First-principles data

crystal, symmetry, experiment, method, remark, heat of formation [eV/atom]
Cs2MgPbSe4, "I-42m, tetragonal", -, DFT-PBEsol, -, -0.86
Mg2MnHf3Ir6, "Immm, orthorhombic", -, DFT-PBEsol, -, -0.68
TiLiB, "Cmcm, orthorhombic", -, DFT (r2SCAN), -, -0.38
Ga3AlP3As, "Pmm2, orthorhombic", -, hybrid DFT (HSE06), -, -0.55
Ga3B4Sb7, "R3m, rhombohedral", -, PET-OMat-S (machine-learned potential), -, 0.32
CsRbPb2Br6, "Pmn21, orthorhombic", -, r2SCAN+rVV10, doubtful: it includes the strain energy of another functional's geometry, -1.67
In3Ga2P2Sb3, "C2, monoclinic", -, r2SCAN+D3(BJ)+SOC, -, -0.27
Al5P2As2Sb, "R3m, rhombohedral", -, DFT (r2SCAN), -, -0.56
Mo2PtB2, "Immm, orthorhombic", -, optPBE-vdW, doubtful: it includes the strain energy of another functional's geometry, -0.31
Mg2NaAlTe4, "I-42m, tetragonal", -, r2SCAN+D3(BJ), doubtful: it includes the strain energy of another functional's geometry, -0.91
In3Ga5Sb8, "I-4m2, tetragonal", -, DFT-PBEsol, -, -0.07
LaSc2InN4, "I4/mmm, tetragonal", -, DFT-PBEsol, -, -1.15
CsRbNa2S2, "P4mm, tetragonal", -, DFT (LDA), -, -1.20
CsRb2Ir3Se6, "Cm, monoclinic", -, optB88-vdW, doubtful: it includes the strain energy of another functional's geometry, -0.63
InPd, P63/mmc, "InPd (Pm-3m): formation enthalpy -122.8 kJ/mol (powder, 320 K, liquid-tin solution calorimetry)", DFT (r2SCAN), -, -0.50
Sc4AsSb2Bi, "P2/m, monoclinic", -, DFT (r2SCAN), -, -1.15
Rb2NaKH4, "Cmmm, orthorhombic", -, rev-vdW-DF2, -, -0.06
Cs2Rb2BeAsP, "R3m, rhombohedral", -, WC, -, -0.38
Li2PdH6, Fm-3m, -, MS1, -, -0.25
Ti6Zn4AlCd, "C2/m, monoclinic", -, DFT (r2SCAN), doubtful, -0.25
Y3PtZn3Si2, "P-62m, hexagonal", -, SCAN+rVV10, doubtful: it includes the strain energy of another functional's geometry, -0.87
IrNiCuAl3, "P4mm, tetragonal", -, DFT-PBEsol, -, -0.61
CsRb3Co2O4, "Amm2, orthorhombic", -, DFT-PBEsol, -, -1.06
ZrAuLi, "I4mm, tetragonal", -, hybrid DFT (HSE06), doubtful: it includes the strain energy of another functional's geometry, -0.26
Ta5Ru3, "Cmmm, orthorhombic", -, DFT (r2SCAN), -, -0.35
Cu6MgAl, Fm-3m, -, DFT-PBEsol, -, -0.12
Ca3LaPd2Zn4, "C2, monoclinic", -, SG4, -, -0.42
In2AsBi, "I-42d, tetragonal", -, r2SCAN+SOC, doubtful: it includes the strain energy of another functional's geometry, -0.21
PdNi2Sn, "P4/mmm, tetragonal", -, SCAN+rVV10, -, -0.22
ZrGaAl2, I4/mmm, -, MACE-MPA-0 (machine-learned potential), -, -0.48
LaAu4In, "F-43m, cubic", -, DFT-PBEsol, -, -0.50
Ti2S3Se, "P-3m1, trigonal", -, HSE06+D3(BJ), -, -1.51